Computed values

formula & symmetry & case & method & result & experiment \\
\hline
ordered ZnSe$_{0.25}$Te$_{0.75}$ & R3m & - & LDA & volume 25.9 Å3/atom & - \\
Se & P3$_1$21 & - & LDA & volume 22.9 Å3/atom & volume = 27.26 Å³/atom (diffraction) \\
Li$_2$SrGeSe$_2$S$_2$ & Fmm2 & - & HSE06 & computed smallest valence-to-conduction band gap at the same k-point 2.753 eV & - \\
Li$_2$MgZnH$_6$ & R3 & at 6 GPa & r²SCAN & low-frequency dielectric constant 11.8 & - \\
KHClI & Pm & - & LDA & formation energy -1.35 eV/atom & - \\
HfSn2S5Se & Cm & -3% uniaxial strain along [001] & PET-MAD-S 1.6+D3(BJ) (machine-learned potential) & volume 23.1 Å3/atom & - \\
CsRbPdH$_4$ & Pmmm & - & SevenNet-l3i5 (machine-learned potential) & incompressibility 14 GPa & - \\
Zn$_2$SiO$_4$ phase II & - & at 3 GPa & rigid-ion Morse (force field) & volume 11.1 Å3/atom & Zn2SiO4 (R-3) at ambient pressure: volume = 12.46 Å³/atom (diffraction) \\